DFT results

titanium diselenide, 2D slab by DFT-PBE => work function 5.4 eV
KLaO₆Ru₂ [P4/mmm], shear strain of +6.75% between the [100] and [001] directions by DFT-PBE (remark: doubtful) => net moment 0.1 μB/atom
zinc oxide [F-43m], +3% biaxial strain parallel to (111) by DFT-PBEsol => mean electron mass 0.10 m_e; vs experiment: unstrained ZnO (phase not stated): electron mass = 0.27 m_e (4 K)
rutile-type ruthenium dioxide, -1% [001] uniaxial strain by DFT-PBEsol (remark: without LO-TO splitting) => top optical phonon 712 cm-1; vs experiment: unstrained RuO2 (rutile, P42/mnm): highest zone-centre phonon = 716 cm⁻¹ (single crystal, B2g, highest of Raman-active modes only, Raman scattering)
FeCoPtNi [Pmmm], +2% biaxial strain in the (001) plane by DFT (LDA) => density of states within about 0.2 eV of the Fermi level 0.832 states/eV per atom, spin polarisation near the Fermi level -43.15 %, largest spin moment on one atom 2.811 μB
zinc-blende GaAs [F-43m] by GW (G0W0@PBE) => theoretical band gap 1.0 eV; vs experiment: band gap = 1.42 eV (sphalerite, 298 K)
rutile FeF2 [P42/mnm] by DFT-PBEsol => volume 12 Å³/atom; vs experiment: volume = 12.17 Å³/atom (diffraction)
O₈Ru₃W [Cmmm] by DFT-PBE => energy of formation -1.3 eV/atom
InNa₂Sn [F-43m] by SevenNet-l3i5 (machine-learned potential) => energy of formation -0.2 eV/atom
ordered Cd₀.₅Zn₀.₅Cl₂ [I-4], -0.5% biaxial strain parallel to (100) by DFT-PBEsol => mean electron mass 0.45 m_e
CoFe₇ [Im-3m] by DFT (LDA) => volume 10 Å³/atom
Gd2O2Te [I4/mmm] by DFT-r2SCAN => net moment 2.8 μB/atom